[MGGAC] Fe5PtCoNi3 in P4mm, (001) biaxial strain, ε = +0.8%: computed bandgap = 0.00 eV
[r²SCAN+SOC] Cs2CrClBr5 in I4mm, spins alternating (110) planes: mean density of states in a window of roughly ±0.4 eV centred on EF = 1.149 states/eV per atom, maximum site-projected spin moment = 2.772 μ_B, maximum magnitude of the site-projected orbital moment = 0.030 μ_B
[DFT (PBEsol)] ScTi2VO6 in R3: mean density of states in a window of roughly ±0.2 eV centred on EF = 0.451 states/eV per atom, spin polarization P close to the Fermi level = -49.04 %, maximum site-projected spin moment = 1.874 μ_B
[DFT (PBEsol)] Hg3Mg5S7Se in P3m1: mean atomic volume = 24.1 A^3/atom
[PBEsol+D3(BJ)] C22H8S6 in P-1: mean atomic volume = 11.3 A^3/atom [experiment: volume = 12.17 Å³/atom (298 K, diffraction)]
[rev-vdW-DF2] H2TeNF5 in P21, at 1.5 GPa: maximum distance from N to its first-shell neighbors = 1.032 Å, relative volume variation = -7.573 %
[DFT (PBEsol)] NaBeSb in P4/nmm (remark: doubtful: two programs disagree under PBEsol): electron band mass = 0.35 m₀
[DFT (r2SCAN)] KCu4S3 in P4/mmm: mean density of states in a window of roughly ±0.2 eV centred on EF = 0.488 states/eV per atom
[DFT (r2SCAN)] h-Fe3O4 in Cmcm, P = 10 GPa (remark: not the ground state): computed bandgap = 0.00 eV
[r²SCANh] ordered Mg0.5Hg0.5S in Cm, under biaxial strain of +2% in the (001) plane, other dimensions fixed: computed direct gap Eg,dir = 1.938 eV
[DFT (PBEsol)] TaCu2Al in P4/mmm: avg. Fermi velocity vF = 5.993 10⁵ m/s, VRH shear modulus G = 71.36 GPa, Young's modulus (Voigt–Reuss–Hill average) = 187.6 GPa, C11 = 225.7 GPa, C12 = 146.0 GPa, C13 = 143.3 GPa
[MS2] trirutile LiNbWO6 (remark: doubtful): electron band mass = 0.84 m₀
[DFT (r2SCAN)] La2Y3LuO9 in P3m1, under biaxial strain of +1.6% in the (10-10) plane, other dimensions fixed: computed direct gap Eg,dir = 4.492 eV
[LDA+U] C10H24Cu2N4O8 in P-1, P = 4 GPa (remark: not the ground state): maximum site-projected spin moment = 0.606 μ_B
[DFT (r2SCAN)] Mn8Sn in I4/mmm: mean density of states in a window of roughly ±0.2 eV centred on EF = 1.002 states/eV per atom
[DD-r²SCANH] Rb5RhSeO2 in P4/mmm: maximum site-projected spin moment = 1.531 μ_B
[DFT (r2SCAN)] Cs2AuBi in Cmcm, (100) biaxial strain, ε = +1.5%: hole conductivity effective mass (directional harmonic mean) = 1.315 m₀, strain energy Es = 1.754 meV/atom, average in-plane stress (σxx + σyy)/2 (tensile > 0) = 0.445 GPa
[PET-OMat-S (machine-learned potential)] Hf3PdCoAuAl3 in P-6: VRH shear modulus G = 54.62 GPa, Young's modulus (Voigt–Reuss–Hill average) = 144.2 GPa, C11 = 210.9 GPa, C12 = 78.58 GPa, C13 = 119.5 GPa, C33 = 147.8 GPa
[rev-vdW-DF2] BaAl2Ga2O7 in P6_3/m, P = 4.5 GPa: electron band mass = 0.37 m₀
[MACE-MPA-0 (machine-learned potential)] Be3Zn4S5Se2 in R3m: bulk elastic modulus = 78 GPa
[hybrid DFT (HSE06)] Al5SiTe4 in I4/m: E_form = -0.17 eV/atom
[HSEsol] Ta2W6NbMo in Amm2: mean density of states in a window of roughly ±0.2 eV centred on EF = 0.373 states/eV per atom
[DFT (PBEsol)] Na4CdAs2 in R-3m: Debye temperature derived from elastic moduli = 208.3 K
[DFT (r2SCAN)] Ge4SnSTe4 in R-3m: mean atomic volume = 26.1 A^3/atom